Computed values

As measured, C (P63/mmc) has a volume of 8.82 Å³/atom (diffraction). According to r²SCAN+rVV10, graphite (C) (P63/mmc) has a volume of 8.7 Å³ per atom. According to r²SCAN, orthorhombic YAcPtS3 (#63) has a volume of 22.0 Å³ per atom.